Calculated properties

| Formula | Space group | System | observed | Method | Mean atomic volume [Å³/atom] |
|---|---|---|---|---|---|
| RuAl3 | P42/mnm, no. 136 | - | - | r²SCAN | 17 |
| KMgLuN2 | P-4m2, no. 115 | under 3 GPa | - | GGA-PBE | 20 |
| BaSrZr2O6 | I-42m, no. 121 | - | - | GGA-PBEsol | 14 |
| beta-PbO2 | P42/mnm | - | volume = 13.88 Å³/atom (diffraction) | GGA-PBEsol | 14 |
| In6As5Sb | P3m1, no. 156 | -3% isotropic strain within the (11-20) plane | - | GGA-PBEsol | 28 |
| SnGe | P63/mmc | - | - | GGA-PBEsol | 24 |
| CaAg4PSb | R3m, no. 160 | - | - | GGA-PBEsol | 20 |
| ordered PbS0.5Se0.5 | P4/mmm, no. 123 | +2.4% isotropic strain within the (001) plane | - | GGA-PBE | 30 |